First-principles data

Compound & Symmetry & measured & Theory & Remark & Result \\
\hline
tetragonal NaInTe$_{2}$ & I4/mcm, tetragonal & - & vdW-DF-cx & - & formation energy per atom -0.57 eV/atom \\
cubic SrF2 & Fm-3m & highest zone-centre phonon = 383 cm⁻¹ (fluorite, 300 K) & vdW-DF2 & without LO-TO splitting & highest Γ-point phonon frequency 278 cm⁻¹ \\
gamma-CuBr & - & band gap = 2.94 eV (cubic, 300 K, direct) & HSE06 hybrid DFT & - & calculated band gap 2.16 eV \\
rocksalt EuSe & - & volume = 29.66 Å³/atom (diffraction) & r2SCAN meta-GGA & - & atomic volume 28.7 A^3/atom \\